Calculated properties

A sheet of Hf2ZrS6 (space group C2/m) (2 layers) was studied in HSE06@PBE, where its calculated smallest direct gap equals 2.204 eV.

Al6P2SbAs3 (space group #8) was studied in DFT (r2SCAN), where its mean distance from As to its 4 nearest neighbours equals 2.465 Å and its mean distance from Sb to its 4 nearest neighbours equals 2.601 Å.

Within DFT (PBE), the point defect P(B) (site 4 of 4) in MoCrB4 (space group #166) (4.17% P doping) is found to have a lattice constant a of 3.004 Å, a lattice constant c of 40.38 Å, a mean distance from the doped site to its 3 nearest neighbours of 1.861 Å and a change in volume per atom of 2.726 %.

Within DFT (PBEsol), SrEuSiGe3 (space group #44) is found to have a mean distance from Si to its 3 nearest neighbours of 2.408 Å.

Within DFT (LDA), the neutral point defect O(i) in LaAgO2 (space group #166) (28 atoms/cell) is found to have a net spin moment of the cell of 2 μB and a largest spin moment on one atom of 0.803 μB.

Within DFT (PBEsol), Ru (space group #225) is found to have a density of states within about 0.4 eV of the Fermi level of 1.002 states/eV per atom.

Within DFT (PBEsol), Sc3AlO6 (space group #146) is found to have a lattice constant a of 5.185 Å and a lattice constant c of 13.78 Å.

The (100) surface of GeSiO4 (space group P-421m) (4.3 Å film) was studied in PBE0@PBE, where its calculated band gap equals 5.79 eV.

the ordered Ta0.5Nb0.5Ru (110) surface (space group #123) (6.4 Å thick) was studied in DFT (LDA), where its work function equals 4.56 eV.

the ordered ZnS0.5Se0.5 (010) surface (space group #8) (9.7 Å thick) was studied in PBE0@PBE, where its electron affinity equals 2.92 eV.

Within HSE06@PBE, the wurtzite AlP (10-10) surface (space group #186) (6.7 Å thick) is found to have a calculated band gap of 2.59 eV. In the lab, bulk AlP (F-43m) shows a band gap of 2.45 eV (300 K, indirect absorption edge).

Within optB86b-vdW, the point defect In(Mg) in ordered Mg0.5Zn0.5O (space group #123) (1-in-8 replacement) (remark: doubtful: it includes the strain energy of another functional's geometry) is found to have a substitution energy of 4.60 eV.

Within DFT (PBE), Re2N (space group P63/mmc) is found to have a lattice constant a of 2.859 Å, a lattice constant c of 9.861 Å, a density of 18.39 g/cm³, a mean distance to the nearest neighbour of 2.181 Å and a shortest distance between two atoms of 2.181 Å. Experimentally, it has a = 2.844, c = 9.796 Å.

Within DFT (LDA), the HfZrC (100) surface (space group #31) (6.6 Å thick) is found to have a work function of 3.40 eV.

The neutral point defect Si(Ge) in ordered Ge0.2Si0.8C (space group #119) (50 atoms/cell) was studied in PW91, where its calculated widest gap near the Fermi level equals 1.451 eV and its calculated gap between filled and empty levels equals 1.451 eV.

Within rVV10, a free-standing 2D crystal of MoSeTe (space group #62) (layer count 1) is found to have a cleavage energy of 0.43 J/m².

Within DFT (r2SCAN), a free-standing 2D crystal of 3R-MoTe2 (layer count 1) (remark: doubtful: it includes the strain energy of another functional's geometry) is found to have an energy of formation of -0.29 eV per atom.

Within DFT (PBEsol), the Cs5RbCl6 (10-10) surface (space group #164) (4.2 Å thick) is found to have a mean distance to the nearest neighbour of 3.138 Å, a distance between the film's outermost nuclei of 7.378 Å and a shortest distance between two atoms of 3.076 Å.

Within vdW-DF2, TiVO4 (space group Cmmm) (remark: doubtful: it includes the strain energy of another functional's geometry) is found to have an energy of formation of -2.99 eV per atom.

Within DFT (PBE), the point defect Ge(Al) (3-fold site) in Al2NP (space group #156) (1-in-18 replacement) is found to have a calculated widest gap near the Fermi level of 0.272 eV and a calculated gap between filled and empty levels of 0.000 eV.

The (100) surface of Ca2Au2Pb (space group P4/mbm) (7.8 Å film) was studied in DFT (PBE) (remark: doubtful), where its density of states within about 0.2 eV of the Fermi level equals 0.566 states/eV per atom.

Within PET-OMat-S (machine-learned potential), the neutral point defect V(Ge) (site 4 of 13) in Ge13Si (space group #160) (42-atom simulation cell, Ge-rich chemical potentials) is found to have a defect formation energy of 2.44 eV.

the MoGeSi (010) surface (space group #65) (4.0 Å thick) was studied in DFT (PBE), where its work function equals 4.47 eV.

A sheet of vulcanite (CuTe) (space group Pmmn) (3 layers) was studied in r2SCAN+D4, where its density of states within about 0.2 eV of the Fermi level equals 0.347 states/eV per atom.

MoSi3C4 (space group #156) was studied in DFT (PBEsol), where its bulk modulus equals 224 GPa.

Co2Al5 (space group #12) was studied in DFT (PBEsol), where its density of states within about 0.4 eV of the Fermi level equals 0.415 states/eV per atom.

Cl substituting for O (next to 1 Fe and 1 Nb) in Ba2FeNbO6 (space group P4/mmm) (16.7% Cl) was studied in DFT (r2SCAN) (remark: not the ground state), where its density of states within about 0.4 eV of the Fermi level equals 0.208 states/eV per atom, its spin polarisation near the Fermi level equals -62.99 %, its net spin moment of the cell equals 3.889 μB and its largest spin moment on one atom equals 3.660 μB.

RbScO2 (space group #194) was studied in SevenNet-l3i5 (machine-learned potential), where its volume equals 15.1 Å³ per atom. Measurements on RbScO2 (P63/mmc) find a volume of 14.63 Å³/atom (diffraction).

The neutral point defect V(Ga) (site 1 of 2) in In3Ga2AlP6 (space group #156) (supercell size: 36 atoms, reference: pure elements) was studied in DFT (PBE), where its defect formation energy equals 4.33 eV.

Within DFT (PBE), the point defect P(Te) (6-fold site) in a sheet of SnSb2Te4 (6.25% P doping) (remark: doubtful) is found to have a work function of 4.99 eV.

Within DFT (PBE), the MgSiN2 (11-20) surface (space group #160) (7.7 Å thick) is found to have a mean distance to the nearest neighbour of 1.778 Å, a distance between the film's outermost nuclei of 6.792 Å and a shortest distance between two atoms of 1.633 Å.

Within DFT (PBE), the point defect As(Si) (next to 1 Pd, 3 Pt and 5 Ti) in Ti2PtPdSi2 (space group #31) (1-in-8 replacement) is found to have a lattice constant a of 3.821 Å, a lattice constant b of 6.367 Å, a lattice constant c of 7.438 Å, a mean distance from the doped site to its 9 nearest neighbours of 2.639 Å and a change in volume per atom of 0.856 %.